crystal  symmetry  theory  max. atomic spin moment ms [Bohr magnetons]  expt.
CeCu₂Ge₂  I4/mmm, no. 139  AM05  0.394  ordered moment 0.77 μB (polycrystal, for Ce, 1.5 K, neutron powder diffraction)